Calculated properties

DFT-LDA run on NbSTe in P-3m1, P3m1 configuration, 25% heteroatomic pairs finished: density of states within about 0.4 eV of the Fermi energy = 0.686 states/eV per atom
LDA (VWN) run on W2NbTaS4Se4 in P-6m2 finished: density of states within about 0.4 eV of the Fermi energy = 0.405 states/eV per atom
GGA-PBE run on manganese monoxide in I-4m2 (remark: doubtful) finished: density of states within about 0.4 eV of the Fermi energy = 0.070 states/eV per atom
GGA-PBEsol run on Ta5N6 in P6_3/mcm, +4.5% (10-10) biaxial strain finished: density of states within about 0.4 eV of the Fermi energy = 0.291 states/eV per atom, strain energy per atom = 79.04 meV atom⁻¹, ⟨σ_∥⟩ (tension positive) = 24.59 GPa
rSCAN run on Al6CuRu5 in Cmmm finished: density of states within about 0.4 eV of the Fermi energy = 0.455 states/eV per atom
GGA-PBEsol run on GaAl3Ta2Sc2Si4 in C2 finished: density of states within about 0.4 eV of the Fermi energy = 0.655 states/eV per atom
revTPSS run on cobalt digermanide in Cmce finished: density of states within about 0.4 eV of the Fermi energy = 0.432 states/eV per atom
DFT-LDA run on cobalt metal in I-43m finished: density of states within about 0.4 eV of the Fermi energy = 1.102 states/eV per atom, spin polarisation in the vicinity of the Fermi level = -55.45 %, maximum atom-resolved spin moment = 1.691 μB [measured: Co (P63/mmc): ordered moment 1.71 μB (powder, for Co)]
GGA-PBE run on ZrRu6Ge3Si3 in P-6m2 finished: density of states within about 0.4 eV of the Fermi energy = 0.922 states/eV per atom
SCAN run on tetragonal Tl2201, +3% (100) biaxial strain finished: density of states within about 0.4 eV of the Fermi energy = 0.108 states/eV per atom
GGA-PBE run on ZnTi in R-3m finished: density of states within about 0.4 eV of the Fermi energy = 0.928 states/eV per atom, shear modulus (VRH average) = 42.63 GPa, VRH Young's modulus = 111.0 GPa, total energy with respect to the CsCl structure type = 148.6 meV atom⁻¹, Poisson's ratio from the Hill-averaged bulk and shear moduli = 0.302, longitudinal sound velocity v_l (polycrystalline) = 5.057 km s⁻¹
GGA-PBEsol run on In8AgCuMn2 in P422 finished: density of states within about 0.4 eV of the Fermi energy = 0.507 states/eV per atom, maximum atom-resolved spin moment = 3.231 μB